1. GaAlN2 [P3m1], neutral Al vacancy, 36-atom cell, from the pure elements: PET-OMat-S (machine-learned potential) formation enthalpy 9.21 eV
2. ordered GeSe$_{0.5}$S$_{0.5}$ [Pm]: rVV10 Voigt–Reuss–Hill shear modulus 22.20 GPa, Young's modulus (Voigt–Reuss–Hill average) 56.00 GPa, mixing energy relative to GeS and GeSe in the R3m structure 6.728 meV atom⁻¹, isotropic Poisson ratio (VRH) 0.261, longitudinal wave speed c$_{L}$ in a polycrystal 3.888 km/s, aggregate shear-wave velocity V$_{S}$ 2.210 km/s
3. Pt$_{2}$Ni$_{2}$SiGe$_{3}$ [Pm], platinum-site lead (Pb$_{Pt}$) (next to 5 Ge, 4 Ni and 1 Si), site fraction 1/8: r2SCAN substitution energy E$_{sub}$ 4.52 eV
4. Ba6N2BiSb [P-6m2]: RPBE hole effective mass (harmonic mean over directions) 0.180 m0, mixing energy relative to Ba$_{3}$NSb and Ba$_{3}$NBi in the P63/mmc structure 0.943 meV atom⁻¹
5. Sc4AlN5 [C2/m]: PET-OMat-S (machine-learned potential) V/N 11.0 Å³ per atom
6. YTaO$_{4}$ [P2$_{1}$]: r2SCAN V/N 11.9 Å³ per atom; vs experimental value: YTaO4 (P2/c): volume = 12.21 Å³/atom (diffraction)
7. 2H epsilon-GaSe, nanosheet, layer count 3: PBE+D3(BJ) average nearest-neighbor distance 2.461 Å, height difference Δz between the highest and lowest atoms 20.68 Å, mean spacing of neighbouring layers 7.933 Å
8. SrCo$_{2}$As$_{2}$ [I4/mmm], (101) surface plane, thickness t = 3.7 Å: r2SCAN work function 4.48 eV
9. AlN, slab cut parallel to the (110) plane, ca. 11 Å thick, outermost aluminum exchanged for boron: PW91 E$_{vac}$ − E$_{CBM}$ 5.25 eV
10. InAlPSb [P3m1]: PET-OMat-S (machine-learned potential) V/N 28.0 Å³ per atom
11. HfSnO$_{4}$ [P2$_{1}$/m], (010) surface plane, thickness t = 3.5 Å: PBE0@PBE calculated minimum direct band gap 5.259 eV
12. Ni3Sb [Pmmn], (100) surface, 6.4 Å film: PBE (remark: doubtful) density of electronic states g(E) within roughly 0.2 eV on either side of the Fermi level 0.953 states/eV per atom
13. ZrO$_{2}$ [P4$_{2}$/nmc], neutral zirconium vacancy defect (Vac$_{Zr}$), 24-atom cell, Zr-rich growth conditions: PBEsol formation enthalpy 16.53 eV
14. LiCr$_{3}$O$_{8}$ [Pnnm], neutral oxygen vacancy defect (Vac$_{O}$) (site 1 of 3), 48-atom supercell: r2SCAN (remark: not the ground state) maximum change in position of a host atom 0.548 Å
15. IrNiSi$_{2}$ [Pmc2$_{1}$]: MACE-MPA-0 (machine-learned potential) Voigt–Reuss–Hill shear modulus 75.61 GPa, Young's modulus (Voigt–Reuss–Hill average) 198.7 GPa, isotropic Poisson ratio (VRH) 0.314, longitudinal wave speed c$_{L}$ in a polycrystal 5.395 km/s, aggregate shear-wave velocity V$_{S}$ 2.809 km/s, θ$_{D}$^el 395.0 K
16. MgHgZnS$_{3}$ [P3m1], (11-20) surface plane, thickness t = 7.9 Å: RPBE+U E$_{vac}$ − E$_{CBM}$ 3.95 eV